First-principles data

compound; space group; functional; remark; highest zone-center phonon [cm-1]; lab value
CsAuF6; R-3m; PBE0-1/3+SOC; without LO-TO splitting; 656; CsAuF6 (R-3): highest zone-centre phonon 640 cm⁻¹ (powder, infrared absorption)